Computed values

## AlInCu<sub>2</sub>Se<sub>2</sub>S<sub>2</sub> (space group #5)
r²SCAN results
slope of E<sub>g</sub> versus pressure: 57.1 meV/GPa
calculated band gap volume deformation potential: -4.15 eV
calculated direct band gap deformation potential ∂E<sub>g</sub>,dir/∂ln V: -4.15 eV
modulus of hydrostatic compression: 72.8 GPa

## Sn<sub>12</sub>YbNa<sub>10</sub> (space group #217)
r²SCAN results
slope of E<sub>g</sub> versus pressure: 17.2 meV/GPa
calculated band gap volume deformation potential: -0.41 eV
calculated direct band gap deformation potential ∂E<sub>g</sub>,dir/∂ln V: -0.41 eV
modulus of hydrostatic compression: 23.8 GPa

## C<sub>2</sub>H<sub>10</sub>Li<sub>2</sub>N<sub>2</sub>O<sub>8</sub>S<sub>2</sub> (space group #15)
r2SCAN+rVV10 results
slope of E<sub>g</sub> versus pressure: 155 meV/GPa
calculated band gap volume deformation potential: -5.45 eV
calculated direct band gap deformation potential ∂E<sub>g</sub>,dir/∂ln V: -5.51 eV
modulus of hydrostatic compression: 35.2 GPa

## C22H24La2O16 (space group P-1)
r2SCAN+rVV10 results
slope of E<sub>g</sub> versus pressure: -171 meV/GPa
calculated band gap volume deformation potential: 2.68 eV
modulus of hydrostatic compression: 15.6 GPa

## PdK<sub>2</sub>Te<sub>2</sub> (space group #71)
r2SCAN+rVV10 results
slope of E<sub>g</sub> versus pressure: -38.4 meV/GPa
calculated band gap volume deformation potential: 1.00 eV
calculated direct band gap deformation potential ∂E<sub>g</sub>,dir/∂ln V: -0.61 eV
modulus of hydrostatic compression: 25.9 GPa

## GaZnBaF<sub>7</sub> (space group #14)
r²SCAN results
slope of E<sub>g</sub> versus pressure: 38.1 meV/GPa
calculated band gap volume deformation potential: -2.50 eV
calculated direct band gap deformation potential ∂E<sub>g</sub>,dir/∂ln V: -2.69 eV
modulus of hydrostatic compression: 65.7 GPa

## C<sub>4</sub>H<sub>10</sub>Cl<sub>4</sub>O<sub>2</sub>W (space group #9)
r2SCAN+rVV10 results
slope of E<sub>g</sub> versus pressure: -27.0 meV/GPa
calculated band gap volume deformation potential: 0.32 eV
calculated direct band gap deformation potential ∂E<sub>g</sub>,dir/∂ln V: 0.23 eV
fractional change in magnetic moment per fractional change in volume: 0.02
modulus of hydrostatic compression: 11.8 GPa

## HgMgS<sub>2</sub> (space group #156)
r²SCAN results
slope of E<sub>g</sub> versus pressure: 38.0 meV/GPa
calculated band gap volume deformation potential: -2.22 eV
calculated direct band gap deformation potential ∂E<sub>g</sub>,dir/∂ln V: -2.22 eV
modulus of hydrostatic compression: 58.5 GPa

## hexagonal cerium(III) oxide
r2SCAN+U results
slope of E<sub>g</sub> versus pressure: -27.2 meV/GPa
calculated band gap volume deformation potential: 3.29 eV
calculated direct band gap deformation potential ∂E<sub>g</sub>,dir/∂ln V: 3.29 eV
fractional change in magnetic moment per fractional change in volume: 0.13
modulus of hydrostatic compression: 121 GPa
lab value: bulk modulus 111 GPa (powder, high-pressure X-ray diffraction)

## ZnBeSi<sub>2</sub>As<sub>4</sub> (space group #82)
r²SCAN results
slope of E<sub>g</sub> versus pressure: -21.3 meV/GPa
calculated band gap volume deformation potential: 1.71 eV
calculated direct band gap deformation potential ∂E<sub>g</sub>,dir/∂ln V: 1.86 eV
modulus of hydrostatic compression: 80.2 GPa

## calcium hydroxide (space group #15)
r²SCAN results
slope of E<sub>g</sub> versus pressure: 76.3 meV/GPa
calculated band gap volume deformation potential: -4.23 eV
calculated direct band gap deformation potential ∂E<sub>g</sub>,dir/∂ln V: -4.23 eV
modulus of hydrostatic compression: 55.4 GPa
lab value: Ca(OH)2 (trigonal portlandite (brucite group), P-3m1): bulk modulus 32.4 GPa (single crystal, Brillouin spectroscopy)

## Sr<sub>2</sub>BaF<sub>7</sub> (space group #12)
r²SCAN results
slope of E<sub>g</sub> versus pressure: 48.3 meV/GPa
calculated band gap volume deformation potential: -2.87 eV
calculated direct band gap deformation potential ∂E<sub>g</sub>,dir/∂ln V: -2.92 eV
fractional change in magnetic moment per fractional change in volume: 0.03
modulus of hydrostatic compression: 59.4 GPa